Simulation summary

Task: estimate the HSE result for Hf₂NbAs (P4/mmm, tetragonal).
Answer: lowest optical phonon at the zone centre (negative if imaginary) 92.38 cm⁻¹

Task: estimate the LDA+U result for infinite-layer LaNiO₂ (-0.8% biaxial strain in the (001) plane) (remark: doubtful).
Answer: lowest optical phonon at the zone centre (negative if imaginary) 36.13 cm⁻¹

Task: estimate the r²SCAN result for FrK₄Br₅ (Immm, orthorhombic).
Answer: lowest optical phonon at the zone centre (negative if imaginary) 21.50 cm⁻¹

Q: What does GGA-PBEsol give for Au₃SiF₇ (Cm, monoclinic)?
A: The lowest optical phonon at the zone centre (negative if imaginary) is -28.04 cm⁻¹.

Q: What does GGA-PBEsol give for rhombohedral LAO (+2.4% biaxial strain in the (10-10) plane)?
A: The lowest optical phonon at the zone centre (negative if imaginary) is 63.49 cm⁻¹, the mean lattice thermal conductivity at 300 K is 7.550 W/(m K) and the mean lattice thermal conductivity at 300 K with a single isotope of each element is 7.555 W/(m K).
Experiment gives unstrained LaAlO3 (R-3c) a thermal conductivity of 11.5 W/(m K) (295 K, dc heated bar).

Q: What does r²SCAN give for HfS₂ (hafnium disulphide) (I4/m, tetragonal)?
A: The lowest optical phonon at the zone centre (negative if imaginary) is 50.88 cm⁻¹, the mean lattice thermal conductivity at 300 K is 4.237 W/(m K), the lattice thermal conductivity along the c axis at 300 K is 7.420 W/(m K) and the mean lattice thermal conductivity at 300 K with a single isotope of each element is 4.252 W/(m K).

Q: What does GGA-PBEsol give for Fr₂CuAgO₄ (Amm2, orthorhombic) (+2% uniaxial strain along [100])?
A: The lowest optical phonon at the zone centre (negative if imaginary) is 42.01 cm⁻¹.

Q: What does SevenNet-0 (machine-learned potential) give for CsSnCO₃F (P6̄m2, hexagonal)?
A: The lowest optical phonon at the zone centre (negative if imaginary) is -266.5 cm⁻¹.

Task: estimate the HSE result for PbMgSSe (C2/m, monoclinic).
Answer: lowest optical phonon at the zone centre (negative if imaginary) 33.03 cm⁻¹

Q: What does GGA-PBEsol give for Pb2GeSn (P3m1)?
A: The lowest optical phonon at the zone centre (negative if imaginary) is 18.10 cm⁻¹.

Task: estimate the DFT-LDA result for Na₃BrF₂ (P3̄m1, trigonal).
Answer: lowest optical phonon at the zone centre (negative if imaginary) 95.12 cm⁻¹

Q: What does rVV10 give for 1T-platinum(IV) sulfide (+2.25% shear strain between [1-100] and [0001])?
A: The lowest optical phonon at the zone centre (negative if imaginary) is 273.8 cm⁻¹.

Task: estimate the HSE result for ScNbO₄ (scandium niobate) (C2/m, monoclinic) (+1.6% biaxial strain in the (001) plane).
Answer: lowest optical phonon at the zone centre (negative if imaginary) 34.56 cm⁻¹

Q: What does r²SCAN+D3(BJ) give for Ga₂TeS (P3̄m1, trigonal) (+4.5% shear strain between [1-100] and [0001])?
A: The lowest optical phonon at the zone centre (negative if imaginary) is 14.89 cm⁻¹.

Q: What does DFT-LDA give for Nb2PtPd (P4/mmm)?
A: The lowest optical phonon at the zone centre (negative if imaginary) is 110.1 cm⁻¹.

Q: What does rVV10 give for Pb₃Zn₂Se₅ (R3m, rhombohedral) (+2% biaxial strain in the (0001) plane)?
A: The lowest optical phonon at the zone centre (negative if imaginary) is 18.28 cm⁻¹.

Q: What does r²SCAN give for KSc2FeO6 (R-3)?
A: The lowest optical phonon at the zone centre (negative if imaginary) is 33.80 cm⁻¹.

Task: estimate the r²SCAN+rVV10 result for AlSiTe (R-3m) (+4.5% shear strain between [1-100] and [0001]).
Answer: lowest optical phonon at the zone centre (negative if imaginary) 43.36 cm⁻¹, mean lattice thermal conductivity at 300 K 20.91 W/(m K), lattice thermal conductivity across the c axis at 300 K 29.97 W/(m K), lattice thermal conductivity along the c axis at 300 K 2.783 W/(m K) and mean lattice thermal conductivity at 300 K with a single isotope of each element 23.35 W/(m K)

Q: What does GGA-PBEsol give for MgAl₂GeN₄ (I4̄, tetragonal)?
A: The lowest optical phonon at the zone centre (negative if imaginary) is 268.8 cm⁻¹, the mean electronic relative permittivity is 4.913, the long-wavelength refractive index (mean over directions) is 2.217 and the birefringence (extraordinary less ordinary index) is -0.014.

Task: estimate the SOGGA result for TaZr₂ (P6/mmm, hexagonal).
Answer: lowest optical phonon at the zone centre (negative if imaginary) 51.74 cm⁻¹

Task: estimate the GGA-PBEsol result for elpasolite K₂LiAlH₆.
Answer: lowest optical phonon at the zone centre (negative if imaginary) 154.1 cm⁻¹, mean electronic relative permittivity 3.688, long-wavelength refractive index (mean over directions) 1.920 and birefringence (extraordinary less ordinary index) 0.000

Task: estimate the DFT-LDA result for IrGe (P2₁3, cubic).
Answer: lowest optical phonon at the zone centre (negative if imaginary) 92.75 cm⁻¹

Task: estimate the MACE-MPA-0 (machine-learned potential) result for Mg₂CoSn (P6₃/mmc, hexagonal).
Answer: lowest optical phonon at the zone centre (negative if imaginary) 80.66 cm⁻¹

Task: estimate the r²SCAN result for NaCaLuH₆ (P6̄, hexagonal) (-1% biaxial strain in the (0001) plane).
Answer: lowest optical phonon at the zone centre (negative if imaginary) 47.67 cm⁻¹, mean electronic relative permittivity 4.227, long-wavelength refractive index (mean over directions) 2.056 and birefringence (extraordinary less ordinary index) 0.037

Task: estimate the GFN1-xTB (tight binding) result for In₂Al₂NP₃ (Amm2, orthorhombic) (-3% biaxial strain in the (001) plane).
Answer: lowest optical phonon at the zone centre (negative if imaginary) 22.03 cm⁻¹

Task: estimate the HSEsol result for HfTi₂AlB (P4/mmm, tetragonal).
Answer: lowest optical phonon at the zone centre (negative if imaginary) 169.1 cm⁻¹

Q: What does DFT-LDA give for AsTeCl (P6₃mc, hexagonal)?
A: The lowest optical phonon at the zone centre (negative if imaginary) is 27.02 cm⁻¹.

Q: What does CAM-B3LYP give for CaSnO3 (R-3) (-3% uniaxial strain along [11-20], other dimensions held)?
A: The lowest optical phonon at the zone centre (negative if imaginary) is 163.9 cm⁻¹.

Task: estimate the MACE-MPA-0 (machine-learned potential) result for Cr₃Co₄Zn (R3̄m, rhombohedral).
Answer: lowest optical phonon at the zone centre (negative if imaginary) 103.3 cm⁻¹

Q: What does r²SCAN give for Nb₅Mo (Cmmm, orthorhombic)?
A: The lowest optical phonon at the zone centre (negative if imaginary) is 122.8 cm⁻¹.

Q: What does HSE give for Ba₃OS₂ (P3̄m1, trigonal) (+2.4% uniaxial strain along [1-100])?
A: The lowest optical phonon at the zone centre (negative if imaginary) is -25.65 cm⁻¹.

Task: estimate the vdW-DF3-opt1 result for YHfNbO₆ (P3̄1c, trigonal).
Answer: lowest optical phonon at the zone centre (negative if imaginary) 54.67 cm⁻¹